[PBE+D3(BJ)] diamond-cubic Ge (Fd-3m): atomic volume = 23.4 Å3/atom [experiment: volume = 22.63 Å³/atom (298 K, diffraction)]
[HSE06@PBE] GaInBi2O6 (#187), at 6 GPa: computed smallest direct gap = 3.173 eV